Calculated properties

Within MACE-MPA-0 (machine-learned potential), Bi1 In1 Ni3 in P-6m2 (remark: without LO-TO splitting) is found to have a highest zone-center phonon frequency of 217 cm⁻¹.
Within GGA-PBE, Ca1 O6 Sb2 in P-31m (using the PbSb2O6 cell parameters) (remark: without LO-TO splitting) is found to have a highest zone-center phonon frequency of 594 cm⁻¹.
CuAu-type CuInS2 was studied in GGA-PBE (remark: without LO-TO splitting), where its highest zone-center phonon frequency equals 288 cm⁻¹. When CuInS2 (I-42d) is measured, the highest zone-centre phonon is 328 cm⁻¹ (infrared spectroscopy).
Within GGA-PBEsol, tetragonal PbTiO3 (uniaxial strain ∥ [110]: +0.8%) (remark: without LO-TO splitting) is found to have a highest zone-center phonon frequency of 639 cm⁻¹. Experiment gives unstrained PbTiO3 (tetragonal, P4mm) a highest zone-centre phonon of 794 cm⁻¹ (single crystal, A1(LO3) mode, Raman).
Within GGA-PBE, rhombohedral LaGaO3 in R-3c (+2.4% biaxial strain in the (0001) plane) (remark: without LO-TO splitting) is found to have a highest zone-center phonon frequency of 612 cm⁻¹.
WSTe in P-6m2 (-1.2% biaxial strain in the (0001) plane) was studied in PET-MAD-S 1.6+D3(BJ) (machine-learned potential) (remark: without LO-TO splitting), where its highest zone-center phonon frequency equals 417 cm⁻¹.
Within GGA-PBE, rock-salt AgCl in Fm-3m (+3% biaxial strain in the (110) plane) (remark: without LO-TO splitting) is found to have a highest zone-center phonon frequency of 108 cm⁻¹. Measurements on unstrained AgCl (Fm-3m) find a highest zone-centre phonon of 105 cm⁻¹ (290 K, far-infrared reflection).
Within GGA-PBE, Hf1 S2 Sb2 Sr1 in P4mm (remark: without LO-TO splitting) is found to have a highest zone-center phonon frequency of 275 cm⁻¹.
Within PET-OMat-S (machine-learned potential), Mn3Co3Pt2 in P4mm (remark: not the ground state; without LO-TO splitting) is found to have a highest zone-center phonon frequency of 252 cm⁻¹.
Within LDA, a sheet of GeBi2Te4 (remark: without LO-TO splitting) is found to have a highest zone-center phonon frequency of 160 cm⁻¹.
Within Tersoff (force field), ordered Ge0.25Si0.75 in C2/m (pressurized to 1 GPa) (remark: without LO-TO splitting) is found to have a highest zone-center phonon frequency of 537 cm⁻¹. In experiments on Ge0.25Si0.75 (diamond-type random alloy, Fd-3m), the highest zone-centre phonon is 502 cm⁻¹ (film, 300 K, Raman scattering).
Within SevenNet-l3i5 (machine-learned potential), Ca2 O6 Te1 Ti1 in C2/m (remark: without LO-TO splitting) is found to have a highest zone-center phonon frequency of 686 cm⁻¹.